We ran SCAN+rVV10 on GaHg₂CsSe₄ (I222, #23) and found that its volume per atom is 31.8 Å³/atom.

When Ta3Ni2 (I4/mmm) is calculated with HISS, the theoretical bandgap is 0.00 eV.

We ran r2SCAN+rVV10 on Bi₂Sc₃ (R-3m, #166) and found that its volume per atom is 26.7 Å³/atom.

We ran MACE-MPA-0 (machine-learned potential) on Zr6PtZn (Pm-3) and found that its formation enthalpy is -0.33 eV atom⁻¹.

We ran r²SCAN on Sr₆As₃I₂Cl (C2/m, #12) and found that its mean electronic dielectric constant ε∞ is 5.163 and its mean long-wavelength refractive index is 2.272.

When MgGaAlSe2Te2 (P1) is calculated with r²SCAN, the unit cell dimension a is 5.974 Å, the lattice parameter b is 6.042 Å, the c-axis lattice parameter is 6.970 Å, the D_calc is 4.348 g/cc, the ⟨dNN⟩ is 2.501 Å and the average distance from Se to its 3 nearest neighbors is 2.483 Å.

When Al₂Co₃V (P4/mmm, #123) (keeping the VCo₃Ga₂ lattice) is calculated with PBEsol (remark: without LO-TO splitting), the highest Γ-point phonon frequency is 361 cm^-1.

We ran DD-PBE0 on Cs2Rb2Br3I (Cmmm) and found that its theoretical bandgap is 6.76 eV.

We ran SevenNet-0 (machine-learned potential) on AlSr₂O₃H (I4mm, #107) and found that its compression modulus is 87 GPa.

When Sc₂MgGeO₆ (R3, #146) is calculated with SevenNet-0 (machine-learned potential), the compression modulus is 158 GPa.

We ran PET-MAD-S 1.6 (machine-learned potential) on Lu₂Ac₂Te₅S (Cm, #8) (remark: without LO-TO splitting) and found that its highest Γ-point phonon frequency is 214 cm^-1.

We ran PET-MAD-S 1.6 (machine-learned potential) on SnTi₂ (P6₃/mmc, #194) (at p = 4 GPa) and found that its lowest zone-center optical phonon frequency (negative if imaginary) is 93.14 cm^-1.

We ran PET-OMat-S (machine-learned potential) on Au₂PtBa₃P₃ (R32, #155) and found that its volume per atom is 25.8 Å³/atom.

When NaGaIn2Cl6 (R-3) is calculated with PET-MAD-S 1.6 (machine-learned potential) (remark: without LO-TO splitting), the highest Γ-point phonon frequency is 297 cm^-1.

When TaNS (C2/m) is calculated with r²SCAN, the volume per atom is 19.5 Å³/atom.

When NiCu2In4 (R-3m) (+3% biaxial strain in the (0001) plane, other dimensions held) is calculated with PET-MAD-S 1.6 (machine-learned potential) (remark: without LO-TO splitting), the highest Γ-point phonon frequency is 216 cm^-1.

When K₂TeCl₄ (I4/mmm, #139) is calculated with WC, the volume per atom is 30.5 Å³/atom.

We ran HSE06 on ZnPtMg₄Ge₂ (P-6m2, #187) and found that its volume per atom is 18.5 Å³/atom.

When ZrSrSi₂O₇ (C2, #5) (+2% (001) biaxial strain) is calculated with r²SCAN, the lowest zone-center optical phonon frequency (negative if imaginary) is 47.40 cm^-1, the mean electronic dielectric constant ε∞ is 3.191 and the mean long-wavelength refractive index is 1.786.

We ran BEEF-vdW on D022 Pt₃Ta (I4/mmm, #139) and found that its volume per atom is 16.1 Å³/atom. In experiments on Pt3Ta (Pmmn), the volume is 15.39 Å³/atom (diffraction).

When InB3N4 (P-43m) (+2% biaxial strain in the (111) plane, other dimensions held) is calculated with HSE06, the theoretical bandgap is 4.52 eV.

When ZnSc₆GeN₈ (P-42m, #111) is calculated with PET-OMAD-S (machine-learned potential), the compression modulus is 144 GPa.

We ran r²SCAN on TiNH (F-43m, #216) (+3% shear deformation between [001] and [110]) and found that its theoretical lowest direct bandgap is 0.920 eV.

We ran GFN1-xTB (tight binding) on Ti₆O (P-31m, #162) (+2% biaxial (11-20) strain at constant perpendicular cell length) and found that its energy difference ΔE with respect to the unstrained lattice is 16.86 meV atom⁻¹ and its mean in-plane stress (negative in compression) is 6.578 GPa.